First-principles data

- lutetium tungsten nitride (LuWN3) (R3c): HSE06 calculated bandgap energy 2.51 eV
- MnNi2Pt (P4/mmm): PBE calculated bandgap energy 0.00 eV
- LiYTe2 (R-3m): HSE06 calculated bandgap energy 1.59 eV
- Mg2SbSeI5 (Cm): HSE06 calculated bandgap energy 2.05 eV
- chalcopyrite zinc silicon nitride: r²SCANh calculated bandgap energy 4.55 eV
- ZnSc2S4 (Fd-3m): r2SCAN calculated bandgap energy 0.93 eV [expt.: band gap = 2.1 eV (powder, 300 K, optical)]
- ZnTe (zinc telluride) (C2/c): PBE calculated bandgap energy 0.54 eV [expt.: ZnTe (phase not stated): band gap = 2.25 eV (direct, mainly room-temperature values)]
- Rb2PoCl6 (P42/m): HSE06 calculated bandgap energy 4.57 eV
- CrOF (Pca21): r²SCAN+rVV10 calculated bandgap energy 2.14 eV
- MnSbO4 (I41md): r2SCAN calculated bandgap energy 0.00 eV
- cesium rubidium sodium oxide (CsRbNa2O2) (P4mm): r2SCAN calculated bandgap energy 2.88 eV
- Li3Zr5N7 (P3m1): r2SCAN calculated bandgap energy 0.00 eV